DFT results

MACE-MPA-0 (machine-learned potential) run on hexagonal Li₂CSe₃ (P6₃/mcm, hexagonal) (remark: doubtful: it relaxed to a cell whose proportions differ from the given one's by over 8%) finished: volume = 19.2 Å³/atom
DFT-PBEsol run on rock-salt AgBr (Fm3̄m, cubic) finished: volume = 23.0 Å³/atom; vs lab value: volume 24.07 Å³/atom (diffraction)
DFT-PBE run on orthorhombic AlGa₂P₂As (Imm2, orthorhombic) finished: volume = 21.7 Å³/atom
PET-MAD-S 1.6 (machine-learned potential) run on trigonal SrZn₂Sb₂ (P3̄m1, trigonal), under an applied pressure of 8 GPa finished: volume = 23.8 Å³/atom; vs lab value: SrZn2Sb2 (P-3m1) at ambient pressure: volume 27.06 Å³/atom (diffraction)
r2SCAN+rVV10 run on Sc2TaVO8 (I-4), +1.5% biaxial strain in the (001) plane finished: volume = 10.8 Å³/atom
PBE+D3 run on In4Al2P3As3 (Pmm2) finished: volume = 25.5 Å³/atom
PET-OMAD-S (machine-learned potential) run on cubic SrTiO₃, +1.5% (001) biaxial strain finished: volume = 12.0 Å³/atom; vs lab value: unstrained SrTiO3 (Pm-3m): volume 11.85 Å³/atom (diffraction)
Stillinger-Weber (force field) run on HgZn3S4 (Pm), at 4.5 GPa finished: volume = 20.1 Å³/atom
SevenNet-0+D3(BJ) (machine-learned potential) run on half-Heusler TiNiSn (F4̄3m, cubic), +0.75% (001) biaxial strain finished: volume = 17.0 Å³/atom; vs lab value: unstrained TiNiSn (F-43m): volume 17.47 Å³/atom (diffraction)
SevenNet-0 (machine-learned potential) run on GeSn5N8 (Pm) finished: volume = 16.6 Å³/atom
MACE-MPA-0 (machine-learned potential) run on tetragonal CoCu₂ (I4/mmm, tetragonal), +2% (110) biaxial strain finished: volume = 11.7 Å³/atom
PBE+D3(BJ) run on trigonal ordered CaCl₁.₅Br₀.₅ (P3m1, trigonal) finished: volume = 28.5 Å³/atom
DFT (r2SCAN) run on wurtzite AlN (P63mc) finished: volume = 10.4 Å³/atom; vs lab value: volume 10.43 Å³/atom (diffraction)
PET-OMat-S (machine-learned potential) run on rhombohedral Si₃C (R3m, rhombohedral), under an applied pressure of 20 GPa finished: volume = 12.3 Å³/atom
PBE+D3(BJ) run on tetragonal TlSbO₂ (P4mm, tetragonal), -0.75% (001) biaxial strain finished: volume = 18.5 Å³/atom
DFT-PBEsol run on GeSi3O8 (C2/m), at 2 GPa finished: volume = 8.2 Å³/atom
DFT-PBEsol run on monoclinic InGaO₃, +1.6% (001) biaxial strain finished: volume = 12.6 Å³/atom; vs lab value: unstrained InGaO3 (P63/mmc): volume 11.42 Å³/atom (diffraction)
AM05 run on β-quartz GeO₂ finished: volume = 16.5 Å³/atom; vs lab value: GeO2 (P42/mnm): volume 9.26 Å³/atom (diffraction)
DFT-PBEsol run on tetragonal Ba₂ZrPbO₆ (P4/mmm, tetragonal), uniaxial strain ε = +1% along [110] finished: volume = 15.3 Å³/atom
SevenNet-l3i5 (machine-learned potential) run on B2 CdAu finished: volume = 19.6 Å³/atom; vs lab value: volume 18.30 Å³/atom (diffraction)
PET-OMat-S (machine-learned potential) run on rhombohedral LaGaO3 (R-3c), +0.75% uniaxial strain along [0001] finished: volume = 12.2 Å³/atom; vs lab value: unstrained LaGaO3 (R-3c): volume 11.91 Å³/atom (diffraction)
MACE-MPA-0 (machine-learned potential) run on tetragonal CsYO₂ (P4mm, tetragonal) finished: volume = 24.1 Å³/atom
r2SCAN+rVV10 run on GaN (P-6m2) finished: volume = 13.1 Å³/atom; vs lab value: GaN (P63mc): volume 11.52 Å³/atom (diffraction)
PET-MAD-S 1.6 (machine-learned potential) run on tetragonal Mg₂SnPCl₃ (P4/mmm, tetragonal) finished: volume = 22.8 Å³/atom